{"compound": "Na2C2O4", "space_group": "P21/c", "method": "r2SCAN", "ε_∞ (r2SCAN)": 2.30}
{"compound": "BaY2Te4", "space_group": "Pnma", "method": "r2SCAN", "ε_∞ (r2SCAN)": 7.40}
{"compound": "monoclinic La3B2N5", "space_group": "P2_1/c", "method": "r2SCAN", "ε_∞ (r2SCAN)": 6.92}
{"compound": "2H-stannic sulfide", "method": "r2SCAN", "ε_∞ (r2SCAN)": 6.72, "experiment": "electronic permittivity 7.6 (in the basal plane)"}
{"compound": "cubic ordered Cd0.25Zn0.75Se", "space_group": "P-43m", "method": "r2SCAN", "ε_∞ (r2SCAN)": 6.45}
{"compound": "orthorhombic dirubidium peroxide", "space_group": "Immm", "method": "r2SCAN", "ε_∞ (r2SCAN)": 2.59}
{"compound": "orthorhombic strontium indium oxide", "space_group": "Pnma", "method": "r2SCAN", "ε_∞ (r2SCAN)": 4.18}
{"compound": "palmierite-type Ba3Nb2O8", "method": "r2SCAN", "ε_∞ (r2SCAN)": 3.56}
{"compound": "monoclinic dibismuth tetroxide", "space_group": "C2/c", "method": "r2SCAN", "ε_∞ (r2SCAN)": 6.35}
{"compound": "monoclinic barium copper oxide (Ba2Cu2O3)", "space_group": "C2/m", "method": "r2SCAN", "ε_∞ (r2SCAN)": 4.21}
{"compound": "NaInGe2O6", "space_group": "C2/c", "method": "r2SCAN", "ε_∞ (r2SCAN)": 3.29}
{"compound": "2H-molybdenum(IV) telluride", "space_group": "P6_3/mmc", "method": "r2SCAN", "ε_∞ (r2SCAN)": 15.95, "experiment": "electronic permittivity 8.4 (2H, along c, 77 K, derived from reflectance at 1.6 um, liquid-nitrogen temperature)"}
{"compound": "rhombohedral ordered MgTe0.5Se0.5", "space_group": "R3m", "method": "r2SCAN", "ε_∞ (r2SCAN)": 4.66}
{"compound": "tetragonal silver mercury aluminum sulfide (AgHg2AlS4)", "space_group": "I-42m", "method": "r2SCAN", "ε_∞ (r2SCAN)": 6.94}
{"compound": "orthorhombic hafnium zirconium nitride (HfZr2N4)", "space_group": "Cmcm", "method": "r2SCAN", "ε_∞ (r2SCAN)": 11.14}
{"compound": "tetragonal Ag2MgSiTe4", "space_group": "I-4", "method": "r2SCAN", "ε_∞ (r2SCAN)": 7.81}
{"compound": "monoclinic tin tantalum oxide (SnTa2O6)", "space_group": "C2/c", "method": "r2SCAN", "ε_∞ (r2SCAN)": 5.63}
{"compound": "MgZn4Te5", "space_group": "I-4", "method": "r2SCAN", "ε_∞ (r2SCAN)": 7.13}
{"compound": "tetragonal silver tetrathiotungstate", "space_group": "I-42m", "method": "r2SCAN", "ε_∞ (r2SCAN)": 6.16}
{"compound": "rhombohedral zinc indium gallium oxide (Zn3InGaO6)", "space_group": "R3m", "method": "r2SCAN", "ε_∞ (r2SCAN)": 4.13}
{"compound": "alpha-anhydrous beryllium sulfate", "method": "r2SCAN", "ε_∞ (r2SCAN)": 2.34}
{"compound": "monoclinic lead niobate", "space_group": "C2/c", "method": "r2SCAN", "ε_∞ (r2SCAN)": 5.79}
{"compound": "ilmenite-type zinc metasilicate", "method": "r2SCAN", "ε_∞ (r2SCAN)": 3.54}
{"compound": "hexagonal ordered InTe0.5Se0.5", "space_group": "P-6m2", "method": "r2SCAN", "ε_∞ (r2SCAN)": 8.44}
{"compound": "chalcopyrite AgAlSe2", "space_group": "I-42d", "method": "r2SCAN", "ε_∞ (r2SCAN)": 6.10}
{"compound": "Rh2O3(II)-type diindium trioxide", "method": "r2SCAN", "ε_∞ (r2SCAN)": 4.68, "experiment": "In2O3 (Ia-3): electronic permittivity 4.5"}
{"compound": "tetragonal silver zinc indium telluride (AgZn2InTe4)", "space_group": "I-42m", "method": "r2SCAN", "ε_∞ (r2SCAN)": 8.69}
{"compound": "cubic magnesium scandium oxide (MgSc2O4)", "space_group": "Fd-3m", "method": "r2SCAN", "ε_∞ (r2SCAN)": 3.71}
{"compound": "BeCdGe2P4", "space_group": "I-4", "method": "r2SCAN", "ε_∞ (r2SCAN)": 10.39}
{"compound": "cubic calcium cadmium selenide (CaCd3Se4)", "space_group": "P-43m", "method": "r2SCAN", "ε_∞ (r2SCAN)": 5.55}
{"compound": "O'-form phosphoric anhydride", "method": "r2SCAN", "ε_∞ (r2SCAN)": 2.63}
{"compound": "Ag3AsSe4", "space_group": "Pmn21", "method": "r2SCAN", "ε_∞ (r2SCAN)": 10.36}